First-principles data

When rhombohedral Si5C2Ge3 [R3m] (at 4 gigapascals) is calculated with r2SCAN+SOC, the computed energy band gap is 0.0 eV.
We ran LAK on hexagonal Ta2P3 [P-6m2] and found that its volume per atom is 17 Å^3/atom.
When tetragonal NaAg4Cl5 [I4/mmm] is calculated with hybrid DFT (HSE06), the computed energy band gap is 2.7 eV.
We ran r2SCAN+D3(BJ) on ZrTaSeTe3 [P3m1] (+1% biaxial strain in the (0001) plane, other dimensions held) and found that its mean NN distance is 2.781 Å, its minimum distance from Zr to its nearest neighbors is 2.677 Å and its longest Zr bond length in the first coordination shell is 2.898 Å.
We ran DFT (PBEsol) on orthorhombic InSe [Pnnm] (remark: doubtful: it relaxed to a cell whose proportions differ from the given one's by over 8%) and found that its highest Γ-point phonon frequency of the simulation cell is 224.1 cm⁻¹.
We ran hybrid DFT (HSE06) on SrB2SiO6 [R-3] and found that its E_f is -2.8 eV per atom.
We ran DFT (LDA) on r-BS [R-3m] and found that its computed min. direct gap is 3.063 eV.
When trigonal In2AlP2Sb [P-3m1] is calculated with hybrid DFT (HSE06), the computed energy band gap is 0.0 eV.
We ran PET-OMat-S (machine-learned potential) on rhombohedral In3BPSb3 [R3m] (using the In3BAsSb3 cell parameters) (remark: without LO-TO splitting) and found that its highest optical phonon frequency at Γ is 498 cm⁻¹.
When tetragonal Ga2SiTe [I-42d] (-2% strain applied along the [001] axis) is calculated with DFT (r2SCAN), the computed min. direct gap is 1.139 eV.
We ran hybrid DFT (HSE06) on tetragonal BaMgO2 [P4/nmm] (at 8 gigapascals) and found that its volume per atom is 14 Å^3/atom.
We ran DFT (PBEsol) on monoclinic Rb2PdAsP [P2_1/m] (-2.4% (001) biaxial strain) (remark: doubtful) and found that its mean electronic dielectric constant ε_∞ is 7.963 and its static refractive index n(0) averaged over directions is 2.822.
When rhombohedral Nb3MoS8 [R3m] (-3% (0001) biaxial strain) is calculated with rVV10, the volume per atom is 19 Å^3/atom.
We ran DFT (r2SCAN) on trigonal Al3PSb2 [P3m1] and found that its theoretical density is 3.739 g cm⁻³, its mean NN distance is 2.529 Å, its cell parameter a is 4.190 Å, its unit-cell edge length c is 20.76 Å and its avg. NN distance at the Al site (4 neighbors) is 2.579 Å.
When H3OCl [R3m] is calculated with DD-RSH-CAM, the computed energy band gap is 9.3 eV.
We ran PET-MAD-S 1.6+D3(BJ) (machine-learned potential) on rhombohedral Bi2Sb2S3Te3 [R-3m] (+2.25% shear deformation between [1-100] and [0001]) (remark: without LO-TO splitting) and found that its highest optical phonon frequency at Γ is 247 cm⁻¹.
When monoclinic Nb6C2ON3 [Cm] (+1.2% (001) biaxial strain) is calculated with SevenNet-l3i5 (machine-learned potential) (remark: without LO-TO splitting), the highest optical phonon frequency at Γ is 676 cm⁻¹.
We ran hybrid DFT (HSE06) on orthorhombic LaLuAg2Cu2Zn6 [Imm2] (+0.8% (010) biaxial strain) and found that its near-Fermi-level density of states (DOS, window half-width ≈ 0.4 eV) is 0.407 states/eV per atom, its strain-induced change in total energy is 1.025 meV per atom and its mean in-plane stress σ_∥ (positive = tensile) is 1.102 GPa.
We ran hybrid DFT (HSE06) on monoclinic Ba3Sr5Ge16 [Pm] (remark: doubtful: the cells may differ in a second way, such as a distortion that only some of them made, so their differences needn't come from the stated change) and found that its computed energy band gap is 0.7 eV.
We ran WC on AlN [Fm-3m] and found that its volume per atom is 8 Å^3/atom. Measurements on AlN (P63mc) find a volume of 10.43 Å³/atom (diffraction).
We ran SevenNet-0 (machine-learned potential) on tetragonal K2Ti2F4BrCl3 [I4mm] and found that its shear modulus (VRH average) is 19.75 GPa, its Young's modulus (Voigt–Reuss–Hill average) is 51.23 GPa, its highest Γ-point phonon frequency of the simulation cell is 421.4 cm⁻¹, its mixing energy relative to KTiF2Cl2 and KTiF2Br2 in the P4/mmm structure is 0.068 meV per atom, its Voigt-Reuss-Hill Poisson ratio ν_VRH is 0.296 and its longitudinal acoustic velocity (polycrystalline average) is 5.011 km s⁻¹.
We ran hybrid DFT (HSE06) on B1 PbS and found that its computed energy band gap is 0.8 eV. As measured, it has a band gap of 0.41 eV (direct).
We ran rMS-RPBEl on tetragonal Ti2Cu4Ni2B [I4/mmm] and found that its near-Fermi-level density of states (DOS, window half-width ≈ 0.2 eV) is 1.055 states/eV per atom.
When trigonal Nb3V3C2N4 [P3m1] is calculated with DFT (PBEsol), the E_f is -0.9 eV per atom.